Calculated properties

| Formula | Symmetry | Case | Functional | Remark | Result | measured |
|---|---|---|---|---|---|---|
| Al2AsPSe8 | C2 | - | rVV10 | - | conduction-band effective mass 0.52 m_e | - |
| MgAg<sub>2</sub>SiSe<sub>4</sub> | I-42m, no. 121 | -1.5% uniaxial strain along [001] | r²SCAN | - | min. optical phonon freq. at Γ (imag. as negative) 37.94 cm^-1 | - |
| HfSnO4 | I41/amd | - | GGA-PBEsol | - | volume 12.9 Å^3/atom | - |
| intermetallic AlZrTa | Cmme, no. 67 | - | HSE12 | - | calculated energy band gap 0.00 eV | - |
| beta-tungsten monoboride | Cmcm, no. 63 | +1% uniaxial strain along [001], other dimensions held | PET-MAD-S 1.6 (machine-learned potential) | - | min. optical phonon freq. at Γ (imag. as negative) 141.9 cm^-1 | - |
| nickel platinum germanide NiPtGe | F-43m, no. 216 | - | GGA-PBEsol | - | E<sub>f</sub> -0.30 eV per atom | - |
| intermetallic Cu<sub>3</sub>In | Pm-3m, no. 221 | - | M06-SX | - | calculated energy band gap 0.00 eV | - |
| In<sub>2</sub>AlBN<sub>4</sub> | I-4, no. 82 | - | PBEsol on HSE06 bands+SOC | - | direction-averaged μ<sub>e</sub> at room temperature 575.2 cm²/(V s); ab-plane electron mobility μ<sub>e</sub> at room temperature 626.4 cm²/(V s); electron mobility along the c axis at room temperature 472.9 cm²/(V s); electron mobility parallel to the applied stress at room temperature 626.4 cm²/(V s); μ<sub>n</sub> (⊥ stress, avg., 300 K) 549.7 cm²/(V s); direction-averaged hole drift mobility at room temperature 41.10 cm²/(V s) | - |
| RbKTl<sub>2</sub>Br<sub>3</sub>Cl | Pm, no. 6 | - | GGA-PBEsol | - | E<sub>f</sub> -1.39 eV per atom | - |
| antifluorite sodium selenide | - | - | PET-OMAD-S (machine-learned potential) | - | G<sub>H</sub> 13.85 GPa; isotropic Young's modulus in the Voigt–Reuss–Hill (VRH) scheme 34.69 GPa; c<sub>11</sub> 42.26 GPa; c<sub>12</sub> 13.83 GPa; c<sub>44</sub> 13.62 GPa; ν<sub>H</sub> 0.252 | - |
| cesium rubidium yttrium iodide CsRb<sub>2</sub>YI<sub>6</sub> | R3, no. 146 | - | rev-vdW-DF2 | - | E<sub>f</sub> -1.79 eV per atom | - |
| ferroelectric sodium nitrite | - | at 2.5 GPa | HSE06@PBE | - | calculated minimum direct energy gap 4.494 eV | NaNO2 (Imm2) at ambient pressure: optical gap = 3.14 eV (293 K) |
| Mg2Nb2IBr7 | Cm | - | rVV10 | - | average DOS within approximately ±0.4 eV of the Fermi level 0.448 states/eV per atom | - |
| intermetallic Cd<sub>4</sub>Cu | I4/mmm, no. 139 | - | PET-OMat-S (machine-learned potential) | without LO-TO splitting | maximum zone-center phonon frequency (no LO-TO splitting) 148 cm^-1 | - |
| intermetallic Na<sub>2</sub>Rh | Fm-3m, no. 225 | - | optPBE-vdW | - | volume 26.7 Å^3/atom | - |
| intermetallic VIr<sub>3</sub> | Pmmn, no. 59 | - | GGA-PBEsol | - | volume 13.6 Å^3/atom | VIr3 (Pm-3m): volume = 13.83 Å³/atom (diffraction) |